How well do first-principles methods describe C4H4Br4O4Pb3 (Pbcn)?

Volume: measured: 17.09 Å³/atom (298 K, diffraction) | calculated: r²SCAN+rVV10 16.8 Å³/atom
Band gap: measured: 3.71 eV (optical gap, at an unstated temperature, from a Tauc plot of absorption) | calculated: hybrid DFT (HSE06) 4.14 eV; r²SCAN+rVV10 3.61 eV